Calculated properties

- Sr5Al9 in R-3m, #166, biaxially strained by -2% in the (0001) plane: DFT-PBE lattice constant a 5.749 Å, lattice constant c 36.07 Å, density 3.286 g/cm³, mean distance to the nearest neighbour 2.976 Å, shortest distance from Al to its first shell of neighbours 2.715 Å, longest distance from Al to its first shell of neighbours 3.411 Å; vs observed: unstrained Sr5Al9 (R-3m): a = 5.881, c = 35.71 Å (diffraction)
- LaYAl2O6 in I-42m, #121: DFT-PBEsol lattice constant a 5.257 Å, lattice constant c 7.538 Å, density 6.021 g/cm³, mean distance to the nearest neighbour 1.993 Å, shortest distance from Al to its first shell of neighbours 1.885 Å, longest distance from Al to its first shell of neighbours 1.898 Å